{"formula": "WGe2", "sg": "#139", "case": "+1.2% biaxial strain in the (001) plane", "measured": "WGe2 (MoSi2 type, I4/mmm): a = 3.337, c = 8.276 Å (W-rich limit of homogeneity range, quenched from 77 kbar synthesis, X-ray powder diffraction); unstrained WGe2 (MoSi2 type, I4/mmm): density 12.1 g/cm³ (X-ray density, Ge-rich limit of homogeneity range, X-ray powder diffraction)", "xc": "r²SCAN", "lattice parameter a [angstrom]": 3.363, "unit cell dimension c [angstrom]": 8.139, "ρ [g cm⁻³]": 11.87, "average distance from each atom to its closest neighbor [angstrom]": 2.668, "shortest bond length from Ge to its first coordination sphere [angstrom]": 2.641, "longest Ge bond length in the first coordination shell [angstrom]": 2.774}
{"formula": "NbWRuNi5", "sg": "Pmm2", "case": "-1% biaxial strain in the (001) plane", "xc": "r²SCAN", "lattice parameter a [angstrom]": 3.598, "cell parameter along the b axis [angstrom]": 3.713, "unit cell dimension c [angstrom]": 7.326, "ρ [g cm⁻³]": 11.39, "average distance from each atom to its closest neighbor [angstrom]": 2.545, "shortest bond length from Ni to its first coordination sphere [angstrom]": 2.504}
{"formula": "CaAgBi", "sg": "#186", "case": "at 6 GPa", "measured": "CaAgBi (P63mc) at ambient pressure: a = 4.802, c = 7.826 Å (powder XRD)", "xc": "r²SCAN", "lattice parameter a [angstrom]": 4.727, "unit cell dimension c [angstrom]": 7.473, "ρ [g cm⁻³]": 8.198, "average distance from each atom to its closest neighbor [angstrom]": 2.904, "shortest bond length from Bi to its first coordination sphere [angstrom]": 2.825, "longest Bi bond length in the first coordination shell [angstrom]": 3.456}
{"formula": "LaBiIn2O6", "sg": "#31", "case": "+1% biaxial strain in the (010) plane", "xc": "PBEsol", "lattice parameter a [angstrom]": 8.246, "cell parameter along the b axis [angstrom]": 5.942, "unit cell dimension c [angstrom]": 5.687, "ρ [g cm⁻³]": 8.027, "average distance from each atom to its closest neighbor [angstrom]": 2.193, "shortest bond length from O to its first coordination sphere [angstrom]": 2.153}
{"formula": "Mn2FeNi3", "sg": "#123", "xc": "PBEsol", "lattice parameter a [angstrom]": 2.435, "unit cell dimension c [angstrom]": 10.70, "ρ [g cm⁻³]": 8.953, "average distance from each atom to its closest neighbor [angstrom]": 2.435}
{"formula": "W3MoSe4Te4", "sg": "#6", "case": "+3% biaxial strain in the (001) plane", "xc": "r2SCAN+D3(BJ)", "lattice parameter a [angstrom]": 6.286, "cell parameter along the b axis [angstrom]": 3.486, "unit cell dimension c [angstrom]": 13.49, "ρ [g cm⁻³]": 8.280, "average distance from each atom to its closest neighbor [angstrom]": 2.638, "shortest bond length from W to its first coordination sphere [angstrom]": 2.509}
{"formula": "Ti3Au3Zn3Al2Ga", "sg": "P-1", "case": "P-1 order with 67% unlike pairs", "xc": "r²SCAN", "lattice parameter a [angstrom]": 5.558, "cell parameter along the b axis [angstrom]": 5.601, "unit cell dimension c [angstrom]": 6.874, "ρ [g cm⁻³]": 9.350, "average distance from each atom to its closest neighbor [angstrom]": 2.756}
{"formula": "W2Ru5", "sg": "R-3m", "case": "+1.2% biaxial strain in the (0001) plane", "xc": "r²SCAN", "lattice parameter a [angstrom]": 2.758, "unit cell dimension c [angstrom]": 46.27, "ρ [g cm⁻³]": 14.27, "average distance from each atom to its closest neighbor [angstrom]": 2.697, "shortest bond length from W to its first coordination sphere [angstrom]": 2.709, "longest W bond length in the first coordination shell [angstrom]": 2.758}